wurtzite cadmium selenide was studied in PET-OMAD-S (machine-learned potential), where its lattice thermal conductivity at 300 K, averaged over x, y and z equals 7.927 W m⁻¹ K⁻¹, its lattice thermal conductivity perpendicular to the c axis at 300 K equals 7.546 W m⁻¹ K⁻¹, its lattice thermal conductivity in the c direction at 300 K equals 8.691 W m⁻¹ K⁻¹ and its isotropic average of the lattice thermal conductivity tensor at 300 K in the absence of isotopic disorder equals 8.139 W m⁻¹ K⁻¹. Experiment gives it a thermal conductivity of 9 W/(m K) (295 K), a thermal conductivity of 6.2 W/(m K) (hexagonal, point group 6mm, single crystal, in the basal plane, 293 K) and a thermal conductivity of 6.9 W/(m K) (hexagonal, single crystal, along c). Within PET-OMat-S (machine-learned potential), GeC in R-3m is found to have a lattice thermal conductivity at 300 K, averaged over x, y and z of 144.7 W m⁻¹ K⁻¹, a lattice thermal conductivity perpendicular to the c axis at 300 K of 158.5 W m⁻¹ K⁻¹, a lattice thermal conductivity in the c direction at 300 K of 117.2 W m⁻¹ K⁻¹ and an isotropic average of the lattice thermal conductivity tensor at 300 K in the absence of isotopic disorder of 236.3 W m⁻¹ K⁻¹. Within DFT-r2SCAN, cubic BAs in F-43m is found to have a lattice thermal conductivity at 300 K, averaged over x, y and z of 1406 W m⁻¹ K⁻¹ and an isotropic average of the lattice thermal conductivity tensor at 300 K in the absence of isotopic disorder of 1651 W m⁻¹ K⁻¹. Experimentally, BAs (F-43m) has a thermal conductivity of 1300 W/(m K) (zincblende, single crystal, 298 K). Within DFT-r2SCAN, tetragonal lithium aluminum disulfide (LiAlS2) in P-4m2, tetragonal is found to have a lattice thermal conductivity at 300 K, averaged over x, y and z of 36.38 W m⁻¹ K⁻¹, a lattice thermal conductivity perpendicular to the c axis at 300 K of 46.27 W m⁻¹ K⁻¹, a lattice thermal conductivity in the c direction at 300 K of 16.58 W m⁻¹ K⁻¹ and an isotropic average of the lattice thermal conductivity tensor at 300 K in the absence of isotopic disorder of 37.36 W m⁻¹ K⁻¹.